Compound & Space group & Case & observed & Functional & Remark & Result \\
\hline
Zr2TiPt3GeSi2 & Imm2 & +1.5% shear strain between [010] and [001] & - & PBE0 & - & theoretical lowest direct bandgap 2.562 eV \\
Hg$_3$Cd$_3$Se$_2$Te$_4$ & Cm & - & - & CAM-B3LYP & - & theoretical lowest direct bandgap 2.976 eV \\
dolomite-type BaB$_2$SnO$_6$ & - & - & - & r2SCAN & - & theoretical lowest direct bandgap 4.828 eV \\
RbMg4P2As & P4/mmm & +3.6% uniaxial strain along [100], other dimensions held & - & MN15-L & - & theoretical lowest direct bandgap 1.710 eV \\
potassium iodate & Pmn2$_1$ & - & KIO3 (P1): optical gap = 4.02 eV (single crystal, 298 K, optical absorption edge) & HSE06 & - & theoretical lowest direct bandgap 3.789 eV \\
NiPtAg2O4 & P2/m & -3% uniaxial strain along [010] & - & HSE06 & - & theoretical lowest direct bandgap 2.183 eV; energy relative to the unstrained structure 9.256 meV per atom; uniaxial tensile stress (negative in compression) -7.744 GPa \\
AsSBr & P$\bar{1}$ & - & - & optB88-vdW & - & theoretical lowest direct bandgap 1.598 eV \\
PdPbF6 & R-3 & -1% biaxial strain in the (0001) plane & - & HSE12s+SOC & doubtful: it relaxed to a cell whose proportions differ from the given one's by over 8% & theoretical lowest direct bandgap 3.596 eV; energy relative to the unstrained structure 0.106 meV per atom; ⟨σ$_∥$⟩ (tension positive) -0.072 GPa \\
Ga$_2$In$_3$As$_5$ & R3m & (0001) biaxial strain, ε = +3% & - & B1WC & doubtful & theoretical lowest direct bandgap 0.535 eV \\
Hg$_3$Cd$_2$Se$_5$ & R3m & - & - & PBE0+SOC & - & theoretical lowest direct bandgap 0.755 eV \\
AlGaMgSeS$_2$Te & P1 & (001) biaxial strain, ε = -1.6% & - & HSE06 & - & theoretical lowest direct bandgap 3.016 eV; energy relative to the unstrained structure 1.964 meV per atom; ⟨σ$_∥$⟩ (tension positive) -0.783 GPa \\
rutile-type zirconium dioxide & P4$_2$/mnm & - & ZrO2 (monoclinic, P21/c): smallest direct gap = 5.3 eV (electron energy loss spectroscopy) & HSE06 & - & theoretical lowest direct bandgap 5.166 eV \\
Sn$_2$ZrS$_5$Se & P3m1 & (0001) biaxial strain, ε = -1.6% & - & sX-LDA & - & theoretical lowest direct bandgap 1.491 eV; energy relative to the unstrained structure 6.477 meV per atom; ⟨σ$_∥$⟩ (tension positive) -2.825 GPa \\
AlYO$_2$S & P4mm & with the lattice vectors of BiAlO$_2$S & - & HISS & - & theoretical lowest direct bandgap 5.152 eV \\
AlInPAs & P3m1 & at 2 GPa & - & HSE06 & - & theoretical lowest direct bandgap 2.201 eV \\
AlSc$_4$YN$_6$ & Pmmm & - & - & PBEsol & doubtful: the gap is so narrow that the bands may be crossed or inverted & theoretical lowest direct bandgap 0.078 eV \\
Mg2SSe & P-4m2 & on the lattice of Pt2SSe & - & HSE06 & - & theoretical lowest direct bandgap 0.653 eV \\
Sn$_7$GeAs$_8$Se$_8$ & P2 & at 2 GPa & - & SCAN+rVV10 & - & theoretical lowest direct bandgap 1.398 eV \\
RbCsHOCl & P1 & (001) biaxial strain, ε = -0.75% & - & r2SCAN & - & theoretical lowest direct bandgap 3.855 eV \\
MgS$_2$ & Pa$\bar{3}$ & (001) biaxial strain, ε = -2% & - & HSE06 & - & theoretical lowest direct bandgap 3.661 eV \\
Mg$_3$HgSe$_3$Te & P3m1 & (11$\bar{2}$0) biaxial strain, ε = +1.2% & - & r2SCAN & - & theoretical lowest direct bandgap 0.860 eV \\
Mg$_4$CsSb$_3$ & P4/mmm & at 2 GPa & - & HISS+SOC & - & theoretical lowest direct bandgap 1.416 eV \\
InGa$_2$Y$_3$N$_6$ & C2/m & - & - & HSE06 & - & theoretical lowest direct bandgap 1.454 eV; direction-averaged hole mass m$_h$ (harmonic mean) 0.547 m_e \\
BN & Fmm2 & +1.8% shear strain between [001] and [010] & BN (hexagonal (layered), P63/mmc): smallest direct gap = 6.42 eV (film, 300 K, photocurrent excitation spectroscopy) & GFN1-xTB (tight binding) & - & theoretical lowest direct bandgap 3.855 eV \\